First-principles data

GGA-PBE run on ZnTiIr2 (space group Fm-3m), substitutional tungsten impurity at the titanium site, 12.5% W (remark: doubtful) finished: density of states within about 0.4 eV of the Fermi level = 0.374 states/eV per atom
GGA-PBEsol run on PtNiGe2 (space group Pmn21), (100) surface, 5.4 Å film finished: work function = 4.64 eV
HSEsol run on YSc2InN4 (space group I4/mmm), (100)-oriented surface, 4.6 Å film finished: electron affinity = 2.00 eV
GGA-PBE run on Ba2OI2 (space group Ibam), Se substituting for I, 12.5% Se finished: lattice constant a = 7.720 Å, lattice constant b = 13.89 Å, lattice constant c = 6.821 Å, mean distance from the doped site to its 10 nearest neighbours = 3.799 Å, change in volume per atom = -1.564 %
r²SCAN run on Au2O3 (space group Fdd2), (010) surface, 9.6 Å film finished: electron affinity = 6.30 eV
LDA run on 2H-WS2 (space group P63/mmc), sheet, 2 layers finished: electron affinity = 4.21 eV; vs observed: WS2 (R3m): electron affinity = 3.62 eV (film, 1 layer, inverse photoemission with UPS)
HSE06@PBE run on La2Pt2O7 (space group Fd-3m) finished: theoretical widest gap near the Fermi level = 2.474 eV, theoretical gap between filled and empty levels = 2.474 eV
GGA-PBE run on TiSiC2 (space group P3m1), (11-20)-oriented surface, 4.9 Å film finished: theoretical smallest direct gap = 0.528 eV
PW91 run on CoNiCu (space group Imm2) finished: net magnetic moment = 0.74 μB/atom
HSE06@PBE run on Sn2SSe3 (space group Cm) finished: theoretical band gap = 1.42 eV
r²SCAN run on Mo6AlPt (space group Pm-3) finished: density of states within about 0.4 eV of the Fermi level = 0.614 states/eV per atom
GGA-PBEsol run on Li3Cd (space group Fm-3m), (110)-oriented surface, 9.3 Å film finished: distance between the film's outermost nuclei = 7.432 Å, shortest distance between two atoms = 2.772 Å
LDA run on MgNiO2 (space group R-3m), neutral magnesium-site vacancy, 28-atom cell finished: net spin moment of the cell = 12 μB, largest spin moment on one atom = 1.483 μB
GGA-PBE run on MoRe3S4Te4 (space group R3m), neutral sulfur-on-rhenium antisite, 48-atom cell, from the pure elements (remark: doubtful: it includes the strain energy of another functional's geometry) finished: formation energy = 3.14 eV
HSEsol run on Mo3TlTe3 (space group P63/m), (0001) surface, 9.2 Å film finished: theoretical band gap = 0.48 eV
GGA-PBEsol run on GeCSi10 (space group Cm) finished: density of states within about 0.4 eV of the Fermi level = 0.091 states/eV per atom
HSE run on HfSnS4, sheet finished: ionization energy = 7.26 eV
GGA-PBEsol run on Zn4GeSiO8 (space group I-4), neutral zinc-site vacancy, 28-atom cell finished: mean outward shift of the defect site's first shell of neighbours = 0.089 Å, largest shift of a host atom = 0.143 Å
GGA-PBEsol run on fluorite-type SrCl2, (111)-oriented surface, 8.0 Å film finished: surface energy = 0.20 J/m2
WC run on HfTa2Ge2Si4 (space group C222) finished: density of states within about 0.2 eV of the Fermi level = 0.211 states/eV per atom
r²SCAN run on Cs2NaInCl6 (space group Fm-3m), (110)-oriented surface, 7.4 Å film finished: mean distance to the nearest neighbour = 2.742 Å, distance between the film's outermost nuclei = 7.020 Å, shortest distance between two atoms = 2.428 Å
HSE06+D3(BJ) run on AgP2 (space group P21/c) finished: theoretical band gap = 1.30 eV
GGA-PBEsol run on In2GaAs3 (space group Imm2), (100)-oriented surface, 4.2 Å film finished: electron affinity = 3.63 eV
GGA-PBE run on HfZrO4 (space group I41/a), (110)-oriented surface, 5.4 Å film finished: ionization energy = 5.31 eV